First-principles data

Formula; Symmetry; System; Method; Remark; Result; experiment
CdCu2GeSe3Te; Cm; Bi-for-Te substitution, 1 out of 4; HSE06; -; "calculated width of the largest electronic gap close to EF 0.405 eV; calculated gap between the highest occupied and lowest unoccupied levels 0.405 eV; net μ_spin per cell 1 μB; max. atomic spin moment ms 0.220 μB"; -
Cd2Se3Zn (11-20); P3m1; slab thickness = 8.4 Å; HISS; -; calculated minimum direct band gap 2.752 eV; bulk Cd2Se3Zn (alloy, P63mc): band gap 1.99 eV (295 K, photoluminescence)
Cu3Pt4W; C2/m; neutral Pt vacancy, 32-atom simulation cell, with respect to the elemental phases; PET-MAD-S 1.6 (machine-learned potential); -; defect formation energy 2.2 eV; -
Ir2PdSn4 (10-11); R-3m; slab thickness = 10.8 Å; r2SCAN+D3(BJ)-ATM; doubtful: it includes the strain energy of another functional's geometry; surface formation energy 1.2 J m⁻²; -
Fe2PbRh8Sn3Zn2; I4/mmm; -; HSE06; doubtful: it includes the strain energy of another functional's geometry; E_f -0.6 eV per atom; -
GaNi3Zn3; R-3m; -; SCAN; -; calculated electronic band gap 0.0 eV; -
HfSSeTe4Zr2; Cm; -; LAK; doubtful: it includes the strain energy of another functional's geometry; E_f -1.1 eV per atom; -
VW2Si6; C222; (001) surface, 19.3 Å film; HSE06; -; workfunction 4.3 eV; -
F6Na2Te; P312; -; WC; -; B0 28 GPa; -
Al2La5Ru3; I2_13; neutral La vacancy (16-fold site), 40-atom simulation cell, with respect to the elemental phases; PET-OMAD-S (machine-learned potential); -; defect formation energy 2.9 eV; -
Al2Cu2PtRhTi2; P-4m2; neutral Pt vacancy, 32-atom simulation cell, with respect to the elemental phases; rev-vdW-DF2; doubtful: it includes the strain energy of another functional's geometry; defect formation energy 3.2 eV; -
zinc-blende magnesium telluride; -; -; r²SCAN; -; "calculated width of the largest electronic gap close to EF 3.105 eV; calculated gap between the highest occupied and lowest unoccupied levels 3.105 eV"; band gap 3.67 eV (2 K)
Cd2Cs3RbSn2Te8; P222; -; PET-MAD-S 1.6+D3(BJ) (machine-learned potential); -; "isotropic shear modulus μ (Hill approximation) 11.38 GPa; E_VRH 28.59 GPa; highest Γ-point phonon frequency of the simulation cell 194.9 cm⁻¹; alloy formation enthalpy from the I-42m parent compounds Rb2CdSnTe4 and Cs2CdSnTe4 2.118 meV per atom; VRH Poisson's ratio 0.256; speed of sound (longitudinal, polycrystalline) 2.542 km/s"; -
Ca3Ga2O6 (101); I4/mmm; slab thickness = 11.1 Å; HSE06; -; "mean nearest-neighbour (NN) spacing 1.994 Å; z_max − z_min of the slab's atomic positions 10.67 Å; closest atom–atom distance 1.819 Å"; -
AgAl6Sr; P4/mmm; Cu-for-Ag substitution, 1 out of 4; mBEEF; -; N(E) within ~0.4 eV of EF 0.257 states/eV per atom; -
GaPu3 (111); Pm-3m; slab thickness = 10.3 Å; LDA; not the ground state; surface formation energy 1.4 J m⁻²; -
Ru2Ni3CuAl6; P4mm; neutral Cu-on-Ru antisite (site 2 of 2), 48-atom cell; AM05; -; N(E) within ~0.4 eV of EF 0.379 states/eV per atom; -
IrMgO6Sr (11-20); P312; slab thickness = 10.4 Å; rMS-RPBEl; doubtful: it includes the strain energy of another functional's geometry; surface formation energy 0.3 J m⁻²; -
Co3IrTe8; C2/m; -; MS-PBEl; -; calculated electronic band gap 0.0 eV; -
CuHoS2 (100); Pnma; slab thickness = 6.7 Å; MACE-MPA-0 (machine-learned potential); not the ground state; surface formation energy 0.5 J m⁻²; -
CoFeIn2Ti4; P-1; -; HSE06; doubtful: it includes the strain energy of another functional's geometry; E_f 0.0 eV per atom; -
As2B3InP2; Amm2; -; TASK; doubtful: the average over energy may be far from the value at the Fermi level itself, and can even change the other way; N(E) within ~0.4 eV of EF 0.019 states/eV per atom; -
As2SrZn2 (101); I4/mmm; slab thickness = 11.5 Å; HSE06; -; electron affinity χ 3.5 eV; -
BaSe4SrTi; P2_1/m; neutral Ti vacancy, 28-atom simulation cell, with respect to the elemental phases; N12; doubtful: it includes the strain energy of another functional's geometry; defect formation energy 5.1 eV; -
Bi2NbSi2Zr; P4mm; -; GGA-PBEsol; -; calculated electronic band gap 0.0 eV; -
Cd7MgSe6Te2; C2; neutral interstitial Li, 32-atom supercell; HSE06; -; calculated gap between the highest occupied and lowest unoccupied levels 0.000 eV; -
Ca3ZnAl3Ge2; P-62m; -; r2SCAN+SOC; doubtful: it includes the strain energy of another functional's geometry; E_f -0.5 eV per atom; -
FeCoAl; P3m1; -; GGA-PBEsol; -; "N(E) within ~0.4 eV of EF 0.752 states/eV per atom; spin polarisation of the electronic states near the Fermi level 11.64 %; max. atomic spin moment ms 2.506 μB"; -
Cd3HgTe4; Amm2; Se substituting for Te (next to 4 Cd), 1 in 16; PET-OMat-S+D3(BJ) (machine-learned potential); -; energy of substitution -0.3 eV; -
lead diselenide (PbSe2); I4/mcm; -; HSEsol; -; calculated gap between the highest occupied and lowest unoccupied levels 0.049 eV; -
SnZnTe2; P63mc; sheet, 2 layers; PBEsol+D3(BJ); -; cleavage energy Ecl 0.7 J m⁻²; -
Al2GaN3; P31m; -; HSE06; -; calculated minimum direct band gap 4.769 eV; Al2GaN3 (alloy, P63mc): band gap 4.87 eV (film, optical transmittance and reflectance)